{"compound": "Ti2NbN3", "space_group": "I4/mmm", "system": "Bi substituting for Nb, 1 in 5", "method": "DFT-PBEsol", "N(E) within ~0.4 eV of EF [states/eV per atom]": 0.440}
{"compound": "Mg₃Au (0001) surface", "space_group": "P6₃/mmc", "system": "17.2 Å slab", "method": "LDA+SOC", "calculated Eg [eV]": 0.00}
{"compound": "MoSiC₂ (11-20) surface", "space_group": "R3m", "system": "6.2 Å slab", "method": "DFT-PBEsol", "work function φ [eV]": 4.49}
{"compound": "Ga₂NAs", "space_group": "P3m1", "method": "DFT-PBEsol", "N(E) within ~0.4 eV of EF [states/eV per atom]": 0.147}
{"compound": "W3MoS8", "space_group": "P-6m2", "system": "Sb substituting for S (site 2 of 4), 1 in 24", "method": "DFT (r2SCAN)", "remark": "doubtful: it includes the strain energy of another functional's geometry", "energy of substitution [eV]": 2.93}
{"compound": "CoTiO₃", "space_group": "R-3", "method": "SevenNet-0 (machine-learned potential)", "volume [Å^3/atom]": 10.6, "lab value": "volume 10.31 Å³/atom (diffraction)"}
{"compound": "SnSSe", "space_group": "C2/m", "system": "2D sheet, 3 ML", "method": "PBE+D3(BJ)", "calculated smallest valence-to-conduction band gap at the same k-point [eV]": 1.032}
{"compound": "ordered Hf₀.₅Ti₀.₅O₂ (100) surface", "space_group": "I-4m2", "system": "5.9 Å slab", "method": "DFT-PBE", "calculated Eg [eV]": 2.53, "lab value": "Hf0.5Ti0.5O2 (orthorhombic, Pbcn): optical gap 3.42 eV (film, annealed, indirect allowed transition, XPS Hf:Ti 0.38:0.62, optical absorption)"}
{"compound": "TaTi₅C₄Si₂", "space_group": "P3m1", "method": "PET-OMAD-S (machine-learned potential)", "formation energy per atom [eV atom⁻¹]": -0.89}
{"compound": "PbO", "space_group": "P4/nmm", "system": "2D sheet, thickness 1 layer", "method": "rVV10", "cleaving energy [J m⁻²]": 0.44}
{"compound": "ordered Ge₁.₅Si₁.₅N₄", "space_group": "P-6", "system": "Al_{Si} center, 1 out of 6", "method": "DFT (LDA)", "remark": "doubtful: the moment doesn't fit the electron count, so bands are partly filled on this k-mesh", "calculated widest gap in the density of states around EF [eV]": 2.899, "calculated ε(lowest unoccupied) − ε(highest occupied) [eV]": 0.000}
{"compound": "CdSnO₃ (100) surface", "space_group": "C2/m", "system": "5.8 Å slab", "method": "DFT (r2SCAN)", "E_vac − E_VBM [eV]": 7.30}
{"compound": "In₃AsSb₂ (11-20) surface", "space_group": "P3m1", "system": "6.8 Å slab", "method": "DFT-PBE", "CBM depth below vacuum [eV]": 4.28}
{"compound": "BiInAsSb", "space_group": "R3m", "system": "neutral As_{In} center, 28-atom simulation cell, with respect to the elemental phases", "method": "MACE-MPA-0 (machine-learned potential)", "formation energy [eV]": -0.17}
{"compound": "Al₂Cu", "space_group": "P-3m1", "system": "Si_{Al} center, 1 out of 18", "method": "DFT-PBE", "lattice constant a [Å]": 2.861, "cell parameter along the c axis [Å]": 6.222, "average distance from the impurity site to the 12 nearest atoms [Å]": 2.764, "relative change in volume per atom [%]": -0.813}
{"compound": "CuPt-ordered In2AsSb", "space_group": "R3m", "system": "(11-20) surface, 4.4 Å film", "method": "vdW-DF-C09", "remark": "doubtful: it includes the strain energy of another functional's geometry", "γ_surf [J m⁻²]": 0.49}
{"compound": "ZrTaSnS6", "system": "sheet", "method": "DFT-PBE", "work function φ [eV]": 5.59}
{"compound": "AlInPAs", "space_group": "Cm", "method": "GFN1-xTB (tight binding)", "ΔE_mix vs. Cm Al₂PAs and Cm In₂PAs [meV per atom]": -253.8}
{"compound": "Co₄AlFe₃", "space_group": "Im-3m", "method": "PET-OMat-S (machine-learned potential)", "volume [Å^3/atom]": 11.6}
{"compound": "Pd₃Cu (100) surface", "space_group": "I4/mmm", "system": "7.6 Å slab", "method": "MACE-MPA-0 (machine-learned potential)", "γ_surf [J m⁻²]": 1.53}
{"compound": "wurtzite MgS", "space_group": "P63mc", "system": "(10-10) surface, 3.5 Å film", "method": "LAK", "CBM depth below vacuum [eV]": 2.46}
{"compound": "PbScAlSnO₆", "space_group": "R3", "method": "DFT (LDA)", "volume [Å^3/atom]": 11.6}
{"compound": "Al2Ga2PAs2Sb", "space_group": "P2", "method": "DFT-PBEsol", "volume [Å^3/atom]": 23.5}
{"compound": "MoFe₂B₄ (001) surface", "space_group": "Immm", "system": "12.5 Å slab", "method": "DFT-PBEsol", "work function φ [eV]": 4.70}